| Compound | Space group | Case | Theory | Remark | Result | measured |
|---|---|---|---|---|---|---|
| OCl2 | I4_1/amd | at 0.5 GPa | EV93 | - | effective mass of electrons 1.17 m0 | - |
| Ni3CuAl2 | P3m1 | (11-20) in-plane biaxial strain of -2.4% | r2SCAN | doubtful | energy relative to the unstrained structure 13.10 meV atom⁻¹ | - |
| Ta3Hf2W3 | Immm | - | PET-OMat-S (machine-learned potential) | - | cell volume per atom 18.2 Å3/atom | - |
| Mn4Pd4Ni | I4/mmm | - | MACE-MPA-0 (machine-learned potential) | - | lowest zone-center optical phonon frequency (negative if imaginary) 88.90 cm-1 | - |
| SbGa3Se6 | P2_1/m | - | rev-vdW-DF2 | - | cell volume per atom 25.1 Å3/atom | - |
| TiFeCoGe | F-43m | - | LDA | - | density of states N(E) averaged over approximately EF ± 0.2 eV 0.688 states/eV per atom; ⟨vF⟩ 1.845 10⁵ m/s; spin polarization near the Fermi level 56.47 %; max. atomic spin moment ms 0.479 μ_B | - |
| cubic perovskite SrSiO3 | - | (001) in-plane biaxial strain of -1% | r2SCAN0 | - | cell volume per atom 9.5 Å3/atom | unstrained SrSiO3 (C2/c): volume 14.92 Å³/atom (293 K, diffraction) |
| Sc2In2GaN5 | R-3m | - | MS0 | - | calculated band gap 1.95 eV | - |
| corundum-type V2O3 | R-3c | +1% biaxial strain in the (11-20) plane | r2SCAN+rVV10 | - | net spin moment 0.80 Bohr magnetons per atom | - |
| SrBaZrVO6 | F-43m | - | LDA | - | density of states N(E) averaged over approximately EF ± 0.2 eV 0.364 states/eV per atom; spin polarization near the Fermi level 66.49 %; max. atomic spin moment ms 0.651 μ_B | - |
| FeF3 | Pm-3m | ↑↑ spin arrangement | LDA (VWN) | - | density of states N(E) averaged over approximately EF ± 0.4 eV 0.455 states/eV per atom; spin polarization near the Fermi level -38.82 %; max. atomic spin moment ms 3.739 μ_B | FeF3 (pyrochlore, Fd-3m): ordered moment 3.32 μB (for Fe, neutron diffraction) |
| C4H10 | P2_1/c | (001)-plane biaxial strain: -3.6%, cell clamped out of plane | HSE06+BSE | - | binding energy of the first direct exciton 1.818 eV; optical gap (lowest bright exciton) 7.423 eV; n at 589 nm including e–h interaction 1.673 | - |
| POBr3 | Aem2 | - | r2SCAN+D3(BJ) | - | ΔEf -1.00 eV atom⁻¹ | POBr3 (Pnma): formation enthalpy -458.6 kJ/mol (298.15 K) |
| 51R-SiC | - | - | SevenNet-l3i5 (machine-learned potential) | - | ΔEf -0.27 eV atom⁻¹ | SiC (cubic, beta, F-43m): formation enthalpy -65.3 kJ/mol (298.15 K) |
| SnMoS4 | - | two-dimensional crystal, in-plane εxx = εyy = +1.6% | PBEsol | - | energy relative to the unstrained structure 3.682 meV atom⁻¹; average in-plane stress σ2D (+ tensile, − compressive) 1.222 N/m | - |
| Tl5HF4 | C2/m | - | PBEsol | - | hole effective mass (harmonic mean over directions) 0.366 m0 | - |
| Fe2Ni9Pb | P4/mmm | with the lattice vectors of Fe2Ni9Ge | HSE06 | - | net spin moment 1.09 Bohr magnetons per atom | - |
| AuPbBi | P3m1 | +2% biaxial strain in the (0001) plane | MS0 | doubtful | energy relative to the unstrained structure 3.130 meV atom⁻¹ | - |
| ZnCu2GeSe4 | I-4 | - | r2SCAN | - | ΔEf -0.44 eV atom⁻¹ | - |
| 3R-AgAlO2 | - | +1.5% strain applied along the [11-20] axis | r2SCAN | - | median optical transition energy 5.380 eV; energy relative to the unstrained structure 2.052 meV atom⁻¹; σ (uniaxial, tension positive) 4.131 GPa | - |
| Pr2Zr2O5S2 | I4/mmm | at 2.5 GPa | PBEsol | - | volume strain εV -1.905 % | - |
| MgAl2Se4 | Ima2 | ordered C2 structure | r2SCAN | - | effective mass of electrons 0.23 m0 | - |
| VIr3Ga2 | P4/mmm | at 5 GPa | r2SCAN-L | - | density of states N(E) averaged over approximately EF ± 0.2 eV 0.486 states/eV per atom | - |
| Pb2Sc2S3Po2 | P-3m1 | - | rVV10 | - | ρ_calc 6.809 g cm⁻³; mean nearest-neighbour (NN) spacing 2.807 Å; unit cell dimension a 3.820 Å; unit-cell parameter c 19.66 Å; average Sc-site bond length (6 nearest neighbors) 2.820 Å | - |